DFT-r2SCAN run on SnPb2S2Te in P-3m1, No. 164 finished: calculated VBM–CBM gap = 0.44 eV
HSE06+D3(BJ) run on C10H10Br4 in P21/c, No. 14, at 6 GPa finished: calculated VBM–CBM gap = 3.47 eV
vdW-DF-cx run on KMgCl3 in R-3, No. 148 finished: calculated VBM–CBM gap = 5.51 eV
DFT-PBEsol run on LiF5 in I41/amd finished: calculated VBM–CBM gap = 1.05 eV
DFT (LDA) run on Cu8In3Sn in R3m finished: calculated VBM–CBM gap = 0.00 eV
rVV10 run on SnPdCuAg in Pmmm, No. 47 finished: calculated VBM–CBM gap = 0.00 eV
LC-ωPBE run on Ge2H12B2N2 in P21/c, No. 14, at 3 GPa finished: calculated VBM–CBM gap = 9.72 eV
r²SCAN+SOC run on MgMoTiC in P63mc, No. 186 finished: calculated VBM–CBM gap = 0.00 eV
DFT-HSE06 run on Bi2Sr2O2Se3 in C2/m, No. 12, (001) biaxial strain, ε = -1.5% finished: calculated VBM–CBM gap = 1.73 eV
DFT-HSE06 run on InZnAuSe3 in Cm, No. 8 finished: calculated VBM–CBM gap = 0.18 eV
PBE0 run on Sn3Nb2S10 in C2/m, No. 12 (remark: doubtful: the cells may differ in a second way, such as a distortion that only some of them made, so their differences needn't come from the stated change) finished: calculated VBM–CBM gap = 1.03 eV
DFT-PBEsol run on Pt4WMo in C2/m, No. 12, +1.6% (100) biaxial strain, out-of-plane dimension fixed finished: calculated VBM–CBM gap = 0.00 eV
HSE06+D3(BJ) run on P in R-3m, No. 166 finished: calculated VBM–CBM gap = 0.00 eV [experimental value: P (black phosphorus (orthorhombic), Cmce): band gap = 0.33 eV (4.4 K, scanning tunneling spectroscopy)]
GW (G0W0 from r²SCAN) run on Ti2ZrBa3O9 in Amm2, No. 38 finished: calculated VBM–CBM gap = 3.55 eV
vdW-DF-C09 run on Sr2CuMnO3Se in P4/nmm finished: calculated VBM–CBM gap = 0.00 eV
DFT (LDA) run on ZnHg3S2Te2 in P3m1, No. 156, (0001) biaxial strain, ε = -2.4% finished: calculated VBM–CBM gap = 0.00 eV